geikielite (MgTiO3) [R-3, rhombohedral], Ag on the Ti site (AgTi), 1 out of 8 | LC-ωPBE (remark: doubtful: the run may have ended in a false, metastable or unconverged electronic or spin state) | calculated maximum gap around the Fermi energy 2.856 eV | calculated occupied-unoccupied gap 0.000 eV; vs experiment: undoped MgTiO3 (R-3): band gap = 3.7 eV (298 K)
LaPdCuSn2 [P21/m, monoclinic] | r2SCAN | V/N 22.1 Å^3/atom
MgY4Ga3 [P4/mmm, tetragonal], neutral Y antisite on the Ga site (YGa) (site 1 of 3), 32-atom host supercell, chemical potentials taken from the elemental phases | PBEsol | formation energy E_f 2.54 eV
SrMg4 [I4/m], (110) surface, 15.2 Å film | PBEsol | γ_surf 0.68 J m-2
LiH4AsCO3 [P21/c, monoclinic] | r2SCAN+rVV10 | formation energy from the elements -1.01 eV per atom
Ni8Ge3Si [Imm2, orthorhombic], neutral vacancy on the Ni sublattice (VNi) (site 1 of 5), periodic cell with 36 atoms | r2SCAN+rVV10 | D(E) averaged from about 0.4 eV below to about 0.4 eV above E_F 0.531 states/eV per atom
Ca3Ag2Ge4 [C2/m], (010) surface, 6.5 Å film | HSE06 | D(E) averaged from about 0.2 eV below to about 0.2 eV above E_F 0.374 states/eV per atom
YRuSi(100) [P4/nmm, tetragonal], film thickness 14.6 Å | HSE06 | D(E) averaged from about 0.2 eV below to about 0.2 eV above E_F 0.555 states/eV per atom
TiRh2Al3(110) [P4/mmm, tetragonal], film thickness 6.2 Å | PET-OMAD-S (machine-learned potential) | γ_surf 1.88 J m-2
Nb6VPt [I4/mmm, tetragonal], neutral vacancy on the Pt sublattice (v_Pt), periodic cell with 32 atoms | PBEsol+DMFT | largest local d moment surviving at long times in the paramagnet 0.512 μB | largest instantaneous d-electron local moment 1.950 μB
In4Bi(001) [C2/m, monoclinic], film thickness 5.5 Å | HSE12s (remark: doubtful) | D(E) averaged from about 0.2 eV below to about 0.2 eV above E_F 0.370 states/eV per atom
SrZn11 [I41/amd, tetragonal] | r2SCAN | D(E) averaged from about 0.4 eV below to about 0.4 eV above E_F 0.181 states/eV per atom
MoAl5 [R-3c], Au substituting for Mo, 1 in 8 | HSE06 | D(E) averaged from about 0.4 eV below to about 0.4 eV above E_F 0.253 states/eV per atom
Fe3Se4 [R-3, rhombohedral] | N12 | highest spin magnetic moment among all atomic sites 1.361 μB; vs experiment: Fe3Se4 (monoclinic Cr3S4 type, C2/m): ordered moment = 2.89 μB (powder, for Fe, 4.2 K, neutron diffraction)
K2Ca2AsP [P4mm, tetragonal] | HSE06 | volumetric mass density 2.248 g cm⁻³ | mean distance to the closest neighbouring atom 3.029 angstrom | average distance from As to its 5 nearest neighbors 3.011 angstrom | average distance from P to its 5 nearest neighbors 2.970 angstrom
CdSiN2 [Pna21], P substituting for N (site 2 of 2), 1 in 16 | r2SCAN | a-axis length 5.510 angstrom | b-axis lattice constant 6.790 angstrom | unit cell dimension c 5.285 angstrom | mean dopant–neighbour distance over the 2 closest atoms 2.161 angstrom | lattice volume change on a per-atom basis 4.274 %
Ba4SrAu(010) [P21/m, monoclinic], film thickness 12.5 Å | r2SCAN+D3(BJ)-ATM | γ_surf 0.40 J m-2
Y4ScGa3C4O4 [Pm, monoclinic] | PBEsol | orientationally averaged effective hole mass (harmonic average) 0.576 m_e | energy relative to the composition-weighted average of YScCO and YGaCO in their R-3m forms 10.87 meV per atom
CaPd3S4 [Pm-3n], neutral Ca vacancy, 32-atom cell, from the pure elements | LAK (remark: doubtful: it includes the strain energy of another functional's geometry) | formation energy E_f 6.61 eV
In3GaAl8As12 [Cm, monoclinic] | SCAN | calculated band-gap energy 1.57 eV
Fr2TlAlF6 [Fm-3m, cubic] | r2SCAN+D3(BJ) | calculated maximum gap around the Fermi energy 6.044 eV | calculated occupied-unoccupied gap 6.044 eV
Ta3Mo3C4N2 [P2, monoclinic] | r2SCAN+SOC | V/N 10.7 Å^3/atom
LaCu2GaSn [P4/nmm], (100) surface, 10.9 Å film | HSE06 (remark: doubtful: it includes the strain energy of another functional's geometry) | γ_surf 1.24 J m-2
MnIr2Al4(0001) [R-3m, rhombohedral], film thickness 6.7 Å | r2SCAN | D(E) averaged from about 0.2 eV below to about 0.2 eV above E_F 0.486 states/eV per atom | spin polarisation of the electronic states near the Fermi level -48.94 % | highest spin magnetic moment among all atomic sites 3.575 μB
Ba4Mg3Cd [Im-3m, cubic] | PET-OMat-S (machine-learned potential) | shear modulus (VRH average) 10.47 GPa | Young's modulus (Voigt–Reuss–Hill average) 25.47 GPa | highest Γ-point phonon frequency of the simulation cell 147.8 cm^-1 | energy relative to the composition-weighted average of BaMg and BaCd in their Pmma forms 5.641 meV per atom | VRH Poisson's ratio 0.217 | polycrystalline longitudinal elastic wave velocity v_l 2.796 km s⁻¹
Ti5Ni7(10-10) [P-3m1, trigonal], film thickness 8.2 Å | r2SCAN | workfunction 4.15 eV
MAX-phase Mo2GaC(10-10), film thickness 10.5 Å | HISS | workfunction 3.94 eV
Mg2HgZnTe4 [P3m1, trigonal] | HSE06 | calculated maximum gap around the Fermi energy 1.350 eV | calculated occupied-unoccupied gap 1.350 eV
In4GaAs4Sb [Cm, monoclinic] | HSE06 | calculated occupied-unoccupied gap 0.180 eV
CsNa2Bi [Pmmn, orthorhombic] | mTASK | calculated maximum gap around the Fermi energy 2.287 eV | calculated occupied-unoccupied gap 2.287 eV
RhCo6Ni2Al3 [Fmmm, orthorhombic] | r2SCAN | D(E) averaged from about 0.4 eV below to about 0.4 eV above E_F 0.765 states/eV per atom | spin polarisation of the electronic states near the Fermi level -56.27 % | highest spin magnetic moment among all atomic sites 1.909 μB
BaSr3Zn2 [P4mm], (110) surface, 11.1 Å film | r2SCAN | workfunction 2.62 eV